r²SCAN+rVV10 run on dicalcium nitride [Pa-3] finished: volume = 18.9 Å³ per atom; vs observed: Ca2N (R-3m): volume 24.02 Å³/atom (298 K, diffraction)
r2SCAN run on La5NSe4 [C2/m] finished: volume = 26.4 Å³ per atom
r²SCAN+U run on AlCeCaO4 [I4mm] finished: volume = 11.9 Å³ per atom
r²SCAN+rVV10 run on MgGe4Te2 [R-3m] finished: volume = 26.2 Å³ per atom